{"formula": "PdTe2", "sg": "P-3m1", "xc": "DFT-PBE", "volume [Å³/atom]": 25, "measured": "volume 23.90 Å³/atom (113 K, diffraction)"}
{"formula": "GeC", "sg": "R-3m", "case": "ε_[0001] = -1.2%, uniaxial", "xc": "GFN1-xTB (tight binding)", "hole mass (harmonic mean over directions) [m_e]": 0.249, "energy relative to the unstrained cell [meV/atom]": 1.989, "uniaxial stress, positive in tension [GPa]": -4.178}
{"formula": "BAs", "sg": "P-6m2", "xc": "rev-vdW-DF2", "shear modulus (Hill average) [GPa]": 38.49, "Young's modulus (Hill average) [GPa]": 94.88, "elastic constant C11 [GPa]": 334.6, "elastic constant C12 [GPa]": 94.34, "elastic constant C13 [GPa]": -0.39, "measured": "BAs (cubic, F-43m): shear modulus 128 GPa, Young's modulus 388 GPa (single crystal)"}
{"formula": "MgGeN2", "sg": "P3m1", "case": "-0.8% biaxial strain in the (0001) plane", "xc": "DFT (LDA)", "calculated band gap [eV]": 0.3, "measured": "MgGeN2 (Pna21): band gap 4.28 eV (film, optical transmittance)"}